{"compound": "In6S7", "space_group": "P21/m", "method": "vdW-DF-cx", "formation energy [eV per atom]": -0.6}
{"compound": "fluorite-type LuH2", "space_group": "Fm-3m", "method": "vdW-DF2", "formation energy [eV per atom]": -0.6, "expt.": "formation enthalpy = -49.5 kcal/mol (from dissociation pressures)"}
{"compound": "Ga4Bi2O9", "space_group": "Pbam", "method": "r2SCANh", "volume [Å³ per atom]": 13, "expt.": "volume = 11.97 Å³/atom (293 K, diffraction)"}
{"compound": "hexagonal La2O2S", "method": "revPBE+D3", "theoretical band gap [eV]": 3.2}
{"compound": "Ce7Ni3", "space_group": "P63mc", "method": "vdW-DF-cx", "remark": "it relaxed far from the starting structure", "formation energy [eV per atom]": -0.1}
{"compound": "1:2 ordered perovskite Ta2MgBa3O9", "method": "revPBE+D3", "electronic permittivity": 4.55}
{"compound": "hcp Ho", "space_group": "P63/mmc", "method": "r2SCAN+D3", "elastic constant C33 [GPa]": 90.6, "elastic constant C44 [GPa]": 29.9, "elastic constant C66 [GPa]": 29.4, "expt.": "C33 = 77.6 GPa (hcp, single crystal, 300 K), C44 = 25.9 GPa (295 K, measured values compiled by Hearmon)"}
{"compound": "Cu3Bi6S10I", "space_group": "Pnma", "method": "HSE06+D3", "volume [Å³ per atom]": 23, "expt.": "volume = 23.98 Å³/atom (296 K, diffraction)"}
{"compound": "Nb2CAs MAX phase", "method": "PET-OMAD, harmonic, on a structure that the potential relaxed and DFT didn't", "remark": "without LO-TO splitting", "highest zone-center phonon [cm⁻¹]": 603}
{"compound": "rhombohedral Sb2Te3", "space_group": "R-3m", "system": "on the r2SCAN+rVV10 structure", "method": "PBE0", "theoretical band gap [eV]": 0.9, "expt.": "band gap = 0.3 eV (tetradymite, 298 K)"}
{"compound": "beta-UO3", "space_group": "P21", "method": "RPBE", "remark": "it relaxed far from the starting structure", "lattice constant a [Å]": 4.370, "lattice constant b [Å]": 14.650, "lattice constant c [Å]": 11.262, "cell angle β [degrees]": 84.12}
{"compound": "Bi2Mg2Ca", "space_group": "P-3m1", "method": "B3LYP", "theoretical band gap [eV]": 1.4}
{"compound": "GaHfPd2", "space_group": "Fm-3m", "method": "vdW-DF-cx", "formation energy [eV per atom]": -0.7}
{"compound": "rock-salt LiBr", "method": "B3LYP", "formation energy [eV per atom]": -1.7, "expt.": "formation enthalpy = -1.82 eV/atom (NaCl type, 298 K)"}
{"compound": "Ga3Nb5", "space_group": "I4/mcm", "method": "BLYP", "volume [Å³ per atom]": 18, "expt.": "volume = 16.78 Å³/atom (diffraction)"}
{"compound": "PbB4O7", "space_group": "Pmn21", "method": "r2SCAN0", "formation energy [eV per atom]": -2.5, "expt.": "formation enthalpy = -2858 kJ/mol (298 K)"}
{"compound": "Lu", "space_group": "P63/mmc", "method": "r2SCANh", "volume [Å³ per atom]": 30, "expt.": "volume = 29.69 Å³/atom (diffraction)"}
{"compound": "3C-AlN", "method": "hybrid DFT (HSE06)", "theoretical least direct gap [eV]": 5.58, "expt.": "AlN (F-43m): smallest direct gap = 5.93 eV (film, spectroscopic ellipsometry)"}
{"compound": "TlInP2Se6", "space_group": "P-1", "method": "MS2", "theoretical least direct gap [eV]": 1.83}
{"compound": "Heusler SnHfRu2", "method": "r2SCANh", "formation energy [eV per atom]": -0.8}
{"compound": "CsOs2O6", "space_group": "Fd-3m", "method": "r2SCANh", "volume [Å³ per atom]": 14}
{"compound": "pyrite FeS2", "system": "on the r2SCAN structure", "method": "PBEsol with ACBN0's U's", "theoretical band gap [eV]": 1.8}
{"compound": "Rh2Gd", "space_group": "Fd-3m", "method": "B3LYP", "spin moment of Gd [μB]": 7.08}
{"compound": "OsNaO3", "space_group": "Pnma", "method": "HSEsol", "theoretical band gap [eV]": 1.6, "expt.": "band gap = 0.1 eV (extrapolated to 0 K, by optical conductivity)"}